Simulation summary

CoPd<sub>4</sub> (I4/mmm) (up-up-down spin configuration) was studied in LDA, where its calculated band gap equals 0.00 eV.
Rb<sub>2</sub>KCu<sub>3</sub>Sb<sub>2</sub> (R-3m) was studied in LDA, where its calculated band gap equals 1.18 eV.
Within HSE06, Zr<sub>3</sub>TiO<sub>8</sub> (Cmmm) is found to have a calculated band gap of 4.23 eV.
Within DD-r2SCANH, Si<sub>4</sub>H<sub>8</sub>N<sub>2</sub>S<sub>2</sub> (C2/c) (-1% isotropic strain within the (100) plane) is found to have a calculated band gap of 5.73 eV.
ZnAl<sub>2</sub>SiN<sub>4</sub> (I-42m) (fixed ZnAl<sub>2</sub>GeN<sub>4</sub> cell) was studied in HSE06, where its calculated band gap equals 4.55 eV.
Ca<sub>2</sub>MoO<sub>5</sub> (I4mm) was studied in MN15-L, where its calculated band gap equals 2.35 eV.
Within HSE06, SnHgZn<sub>2</sub>Te<sub>2</sub>Se<sub>2</sub> (P1) is found to have a calculated band gap of 1.21 eV.
Within HSE06, MgMnRh<sub>2</sub> (R-3m) is found to have a calculated band gap of 0.00 eV.
BiInF<sub>6</sub> (R-3) was studied in sX-LDA (remark: doubtful: it relaxed to a cell whose proportions differ from the given one's by over 8%), where its calculated band gap equals 5.50 eV.
Within PBEsol+DMFT, V<sub>3</sub>S<sub>2</sub>Te<sub>4</sub> (P3m1) (fixed Nb<sub>3</sub>S<sub>2</sub>Te<sub>4</sub> cell) is found to have a calculated band gap of 0.00 eV.
Within HSE06, Sn<sub>6</sub>BiAs (R3m) is found to have a calculated band gap of 0.00 eV.
When unstrained Pd2Si (P-62m) is measured, the band gap is 0 eV (a metal, no gap). Pd<sub>2</sub>Si (palladium silicide) (P-62m) (-3% isotropic strain within the (11-20) plane) was studied in TM, where its calculated band gap equals 0.00 eV.
Within M11, Cs<sub>2</sub>KRbMg<sub>2</sub>Cd<sub>2</sub>Sb<sub>4</sub> (Fmm2) (ε_[100] = +1.2%, uniaxial) is found to have a calculated band gap of 4.81 eV.
Within HSE06, Hf<sub>6</sub>CrOsRu<sub>4</sub> (Immm) is found to have a calculated band gap of 0.00 eV.
LiCd<sub>2</sub>GaS<sub>4</sub> (I-4) (+4.5% isotropic strain within the (001) plane) was studied in HSE06, where its calculated band gap equals 2.65 eV.
In the lab, VO2 (monoclinic) shows a band gap of 0.6 eV (semiconducting phase, approximate value). VO<sub>2</sub> (vanadium dioxide) (Pa-3) was studied in r2SCAN+SOC, where its calculated band gap equals 0.00 eV.
Within vdW-DF3-opt1, CsRbOsO<sub>4</sub> (I-4) is found to have a calculated band gap of 1.56 eV.
Within rSCAN, Pb2SnNbO6 (P4/mmm) is found to have a calculated band gap of 0.00 eV.
V4Mn (R-3m) was studied in LDA, where its calculated band gap equals 0.00 eV.
Measurements on MgTa2O6 (P42/mnm) find an optical gap of 4.28 eV (at an unstated temperature, from the absorption edge in transmission, on a single crystal). trirutile-type magnesium tantalate was studied in BLYP, where its calculated band gap equals 2.98 eV.
Within HSE06, AlAu3O6 (P-1) is found to have a calculated band gap of 2.39 eV.
Within LC-ωPBE, C<sub>48</sub>H<sub>20</sub>Cl<sub>4</sub> (P-1) is found to have a calculated band gap of 6.65 eV.
Within GW (G₀W₀@HSE06), NaNbWO<sub>6</sub> (P-42<sub>1</sub>m) is found to have a calculated band gap of 4.34 eV.
Within HSE06, SrMoS<sub>3</sub> (Pm-3m) (1.5 GPa) is found to have a calculated band gap of 0.00 eV.
Within HSE06, Al<sub>4</sub>As<sub>3</sub>Sb (R3m) (+2% [0001] uniaxial strain, lateral dimensions fixed) is found to have a calculated band gap of 1.22 eV.
ZnN<sub>2</sub> (C2/m) (fixed HgN<sub>2</sub> cell) was studied in HSEsol+SOC, where its calculated band gap equals 0.62 eV.
Within HISS, Y<sub>3</sub>FeIn<sub>5</sub> (P-62m) (remark: not the ground state) is found to have a calculated band gap of 0.00 eV.
SiHBr<sub>3</sub> (P6<sub>3</sub>) was studied in rVV10, where its calculated band gap equals 4.05 eV.
Within v2-sregTM, rhombohedral barium bismuthate (R-3) is found to have a calculated band gap of 0.50 eV.
Within HSE06, In<sub>3</sub>Se (I4/mmm) is found to have a calculated band gap of 0.00 eV.
Experimentally, Xe (solid, Fm-3m) at ambient pressure has a band gap of 9.33 eV. Within DSH, Xe (xenon) (Im-3m) (1.5 GPa) is found to have a calculated band gap of 9.62 eV.
In experiments on In3PAs2 (alloy, F-43m), the band gap is 0.7 eV (0 K, transmission edge and photoluminescence). In<sub>3</sub>PAs<sub>2</sub> (Cm) was studied in GW (G₀W₀@r2SCAN) (remark: doubtful: the k-mesh, or the interpolation on it, may be too coarse), where its calculated band gap equals 0.53 eV.